DFT results

1. tetragonal Nb3Ga2 (space group P4/mbm): vdW-DF3-opt2 density of states within about 0.2 eV of the Fermi level 0.418 states/eV per atom
2. 1T-CrTe2: DFT (LDA) density of states within about 0.2 eV of the Fermi level 0.500 states/eV per atom, mean Fermi velocity 5.111 10⁵ m/s, spin polarisation near the Fermi level 56.91 %, largest spin moment on one atom 2.329 μB
3. Hf3B2 (space group P4/mbm), on the lattice of Ta3B2: r2SCAN+SOC density of states within about 0.2 eV of the Fermi level 0.763 states/eV per atom
4. trigonal Ge2Ga2S5 (space group P-3m1), -2.4% biaxial strain parallel to (0001): DFT (LDA) density of states within about 0.2 eV of the Fermi level 0.165 states/eV per atom, energy relative to the unstrained cell 10.87 meV/atom, mean in-plane stress, positive in tension -3.828 GPa
5. tetragonal VNi (space group P4/mmm), uniaxial [001] strain of +1%: DFT (r2SCAN) density of states within about 0.2 eV of the Fermi level 0.857 states/eV per atom, mean Fermi velocity 3.789 10⁵ m/s, energy relative to the unstrained cell 0.931 meV/atom, uniaxial stress, positive in tension 2.825 GPa
6. LaAg6Si2 (space group P4/mmm): SCAN density of states within about 0.2 eV of the Fermi level 0.391 states/eV per atom
7. tetragonal ScMnGa (space group P4/nmm): DFT (PBEsol) density of states within about 0.2 eV of the Fermi level 0.975 states/eV per atom, spin polarisation near the Fermi level -18.17 %, largest spin moment on one atom 2.304 μB, magnetocrystalline anisotropy (positive for an easy axis) 0.101 meV/atom, magnetocrystalline anisotropy per volume (positive for an easy axis) 0.976 MJ/m³, orbital moment of the most magnetic element 0.015 μB
8. monoclinic Pt3Si: optB88-vdW density of states within about 0.2 eV of the Fermi level 0.213 states/eV per atom
9. monoclinic Y2Mn2Ga2B (space group C2/m), +1% biaxial strain parallel to (100): r2SCAN+SOC density of states within about 0.2 eV of the Fermi level 0.597 states/eV per atom
10. SrWPO2 (space group P4/mmm), at 4 GPa: mBEEF density of states within about 0.2 eV of the Fermi level 0.245 states/eV per atom
11. monoclinic Ba3Al2In4 (space group C2/m): HSEsol density of states within about 0.2 eV of the Fermi level 0.377 states/eV per atom
12. tetragonal HfTi3N2 (space group P4mm): DFT (PBEsol) density of states within about 0.2 eV of the Fermi level 0.498 states/eV per atom
13. monoclinic WO2 (space group C2/c): DFT (PBEsol) density of states within about 0.2 eV of the Fermi level 0.342 states/eV per atom
14. tetragonal W4Ru5Al (space group P4/mmm), in the Ta4Ru5Al lattice: BEEF-vdW density of states within about 0.2 eV of the Fermi level 1.191 states/eV per atom
15. monoclinic GeSe3 (space group P21/m), -0.8% biaxial strain parallel to (001): vdW-DF-C09 density of states within about 0.2 eV of the Fermi level 0.081 states/eV per atom
16. monoclinic CoIrGe2 (space group P21), uniaxial [001] strain of -0.8%: DFT (r2SCAN) density of states within about 0.2 eV of the Fermi level 0.343 states/eV per atom, energy relative to the unstrained cell 0.222 meV/atom, uniaxial stress, positive in tension -0.628 GPa
17. Cr4NiGaC2 (space group P-6m2): rSCAN density of states within about 0.2 eV of the Fermi level 0.957 states/eV per atom
18. tetragonal CaNi2As2 (space group P4/nmm), -4.5% biaxial strain parallel to (001): SCAN (remark: doubtful: the k-mesh, or the interpolation on it, may be too coarse) density of states within about 0.2 eV of the Fermi level 0.540 states/eV per atom
19. Co4PtAl5 (space group P4/mmm): LAK density of states within about 0.2 eV of the Fermi level 0.261 states/eV per atom
20. orthorhombic Ru2RhAgAl6 (space group Amm2): BEEF-vdW density of states within about 0.2 eV of the Fermi level 0.312 states/eV per atom
21. tetragonal RhCu3Pd2 (space group P4/mmm): DFT (PBEsol) density of states within about 0.2 eV of the Fermi level 1.163 states/eV per atom, spin polarisation near the Fermi level -13.84 %, largest spin moment on one atom 0.381 μB
22. Ce5P4S (space group Immm): hybrid DFT (HSE06) density of states within about 0.2 eV of the Fermi level 0.188 states/eV per atom, spin polarisation near the Fermi level 8.87 %, largest spin moment on one atom 0.991 μB
23. cubic MnIr3Ga4 (space group Im-3m): DFT (r2SCAN) (remark: not the ground state) density of states within about 0.2 eV of the Fermi level 0.565 states/eV per atom, spin polarisation near the Fermi level -25.29 %, largest spin moment on one atom 3.350 μB
24. tetragonal Sc3Pd2Hg (space group P4/mmm), in the Sc3Cu2Hg lattice: hybrid DFT (HSE06) (remark: doubtful) density of states within about 0.2 eV of the Fermi level 0.507 states/eV per atom
25. cubic perovskite SrRuO3: rSCAN density of states within about 0.2 eV of the Fermi level 0.236 states/eV per atom, spin polarisation near the Fermi level -62.58 %, largest spin moment on one atom 1.527 μB [measured: SrRuO3 (Pnma): ordered moment 1.4 μB (for Ru, neutron powder diffraction)]
26. CmO2 (space group Fm-3m): DFT (r2SCAN) (remark: doubtful) density of states within about 0.2 eV of the Fermi level 0.597 states/eV per atom, mean Fermi velocity 2.022 10⁵ m/s, spin polarisation near the Fermi level 100 %
27. Ca2HfMoO6 (space group Fm-3m): rMS-RPBEl (remark: doubtful: a missing or small moment may come from starting with too little spin, or none) density of states within about 0.2 eV of the Fermi level 0.437 states/eV per atom
28. rhombohedral Co2AgGe4 (space group R-3m): DFT (r2SCAN) density of states within about 0.2 eV of the Fermi level 0.422 states/eV per atom, shear modulus (Hill average) 42.49 GPa, Young's modulus (Hill average) 113.4 GPa, elastic constant C11 175.5 GPa, elastic constant C12 94.42 GPa, elastic constant C13 64.36 GPa
29. tetragonal Pb2CdSSe2 (space group I4mm): vdW-DF-cx density of states within about 0.2 eV of the Fermi level 0.061 states/eV per atom
30. orthorhombic Sc4BiTe3 (space group Pmmm): DFT (r2SCAN) density of states within about 0.2 eV of the Fermi level 0.677 states/eV per atom
31. tetragonal BaMnSb (space group P4/nmm): hybrid DFT (HSE06) (remark: not the ground state) density of states within about 0.2 eV of the Fermi level 0.243 states/eV per atom, spin polarisation near the Fermi level -76.08 %, largest spin moment on one atom 4.180 μB
32. hexagonal Sc3RhCu2Al3 (space group P-62m): AM05 density of states within about 0.2 eV of the Fermi level 0.830 states/eV per atom